Simulation summary

MnVO4 [Cmmm], +2% biaxial strain in the (001) plane by PET-OMat-S (machine-learned potential) → volume 10.3 Å³/atom
cubic lead(II) titanate [#221] by PW91 → bulk modulus 175 GPa; vs expt.: PbTiO3 (tetragonal perovskite, P4mm): bulk modulus = 85.7 GPa (X-ray diffraction)
ordered Sb2S1.5Se1.5 [#6], [010] axis strained uniaxially by +0.5% by r2SCAN+D3(BJ) → longest distance from S to its first shell of neighbours 2.698 Å
Lu2Si2O7 [Fd-3m] by DFT (PBEsol) → calculated band gap 5.02 eV; vs expt.: Lu2Si2O7 (C2/m): optical gap = 7.15 eV (10 K, exciton peak in synchrotron VUV luminescence excitation)
NbTe4W [#187] by rVV10 → volume 27.3 Å³/atom
AlBN2 [#160], +1% biaxial strain parallel to (0001) by DFT (PBEsol) (remark: without LO-TO splitting) → top optical phonon 1019 cm-1
BaSrIn2O5 [Cc] by PBEsol+D3 (remark: doubtful) → hole mass (harmonic mean over directions) 0.793 m_e
Al9EuPt [#194] by PBE+U → largest spin moment on one atom 6.740 μB
SnSiSSe3 [P3m1] by PBE0 (remark: doubtful: the step to a band edge, which was taken from another method's bands, may not hold here) → calculated smallest direct gap 2.009 eV
WSe2, sheet by optB86b-vdW (remark: without LO-TO splitting) → top optical phonon 302 cm-1
ordered W0.75Mo0.25Ge0.25Si1.75 [#8], +2.4% biaxial strain parallel to (001) by r2SCAN meta-GGA → lattice constant a 12.77 Å, lattice constant b 3.302 Å, lattice constant c 8.437 Å, density 8.955 g/cm³, mean distance to the nearest neighbour 2.596 Å, shortest distance from W to its first shell of neighbours 2.601 Å
Ni2GaBi [Pmn21], -0.8% biaxial strain in the (001) plane by MACE-MPA-0 (machine-learned potential) → volume 16.2 Å³/atom
Ba4Cr5O14Sr [#164] by PBE+U → net moment 0.00 μB/atom
HfO4V [#113], non-spin-polarized by DFT (PBEsol) → energy relative to the ferromagnetic start 150.9 meV per V atom
AlTaO4 (aluminum orthotantalate) [#12], +4.5% [010]/[001] shear strain by SevenNet-l3i5+D3(BJ) (machine-learned potential) → energy relative to the unstrained cell 4.855 meV/atom, shear stress 2.910 GPa
Ba2ZrRuO6 [P4/mmm] by r2SCAN meta-GGA (remark: doubtful: it includes the strain energy of another functional's geometry) → energy of formation -2.84 eV/atom
Co2Fe3 [#166] by DFT (PBEsol) → net moment 2.19 μB/atom
rocksalt scandium(III) nitride, +1.5% biaxial strain parallel to (001) by SevenNet-0 (machine-learned potential) (remark: without LO-TO splitting) → top optical phonon 236 cm-1; vs expt.: ScN (Fm-3m): highest zone-centre phonon = 340.7 cm⁻¹ (film, spectroscopic ellipsometry)
Mg3S2Se [#156] by DFT (PBE) → volume 24.3 Å³/atom
ordered SnHf0.5Zr0.5O3 [#99] by r2SCAN meta-GGA → volume 14.2 Å³/atom
CaCdGeP2 [#186] by SevenNet-l3i5 (machine-learned potential) → shear modulus (Hill average) 13.87 GPa, Young's modulus (Hill average) 37.37 GPa, elastic constant C11 60.25 GPa, elastic constant C12 30.52 GPa, elastic constant C13 26.33 GPa, elastic constant C33 80.75 GPa
ordered CdS0.5Se0.5 [#8], Cm-ordered, unlike-pair fraction 44% by Stillinger-Weber (force field) → volume 26.2 Å³/atom
GeN2OSi [#8], [010] axis strained uniaxially by -1.5% by DFT (PBE) → calculated band gap 3.37 eV
S4SnW [#10] by rev-vdW-DF2 (remark: doubtful) → density of states within about 0.2 eV of the Fermi level 0.258 states/eV per atom